crystal, symmetry, system, observed, functional, remark, V/N [Å³/atom]
Cu2AgCo, Cmmm, -, -, MACE-MPA-0 (machine-learned potential), -, 13
InCu2Ag3, P-6m2, -1.5% biaxial strain in the (0001) plane, -, PW91, -, 16
NbTaLi2O6, R3, +2.4% biaxial strain in the (0001) plane, -, DFT-PBE, -, 12
ZnCd3S2Se2, P3m1, -, -, MACE-MPA-0 (machine-learned potential), -, 27
Bi4SeTe5, R-3m, -, -, optB88-vdW, -, 36
L12 Ni3Pt, Pm-3m, at 2 GPa, -, TPSS, -, 12
MnCoFe2, R3m, -, -, DFT-PBE, doubtful, 11
PbMg3F8, Pm-3m, -, -, BLYP, -, 13
InSc2N3, C2/m, +1.6% biaxial strain in the (001) plane, -, DFT (LDA), -, 12
CoRuMoNb, Pmmm, -, -, DFT-PBEsol, -, 14
AlLiO2, R-3m, -, AlLiO2 (P41212): volume = 10.52 Å³/atom (diffraction), PBEsol+D3, -, 10
Zn2SeTe, P-4m2, -, -, Stillinger-Weber (force field), -, 26
PdNi2, Immm, +1% biaxial strain in the (010) plane, -, SevenNet-l3i5 (machine-learned potential), -, 13
Pd2GeSi, P4/mmm, -, -, SevenNet-l3i5 (machine-learned potential), doubtful: it relaxed to a cell whose proportions differ from the given one's by over 8%, 15
ReMoSe4, P-6m2, -, -, optB88-vdW, -, 22
Al2CTe, R3m, -, -, DFT-PBEsol, -, 19
ScPb2PS6, Fm-3m, at 4 GPa, -, optB86b-vdW, -, 20
HfZnP2, R3m, at 4 GPa, -, LAK, -, 22
Zr2HfBa3O9, P4/mmm, -, -, DFT-PBE, -, 15
Ti3SrCa2O9, Amm2, -1.5% uniaxial strain along [100], -, rigid-ion Morse (force field), doubtful, 12
ScGaSi2O7, C2, -, -, DFT-PBE, -, 11
CoZnPt2O4, P2/m, -2% biaxial strain in the (100) plane, -, DFT-PBE, -, 11
Pb2Cd3Se4Te, Cm, -, -, PET-OMat-S (machine-learned potential), -, 35
In3Cu3Sb2, Pmm2, -, -, PET-OMat-S (machine-learned potential), -, 22